Calculated properties

With WC, we obtain for Mg4Cd2TeSe5 (P1) a mean electron effective mass of 0.16 electron masses. With vdW-DF3-opt2, we obtain for sodium hexafluorozirconate (P-31m) a volume of 14 Å³ per atom. Measurements on Na2ZrF6 (P21/c) find a volume of 13.34 Å³/atom (diffraction).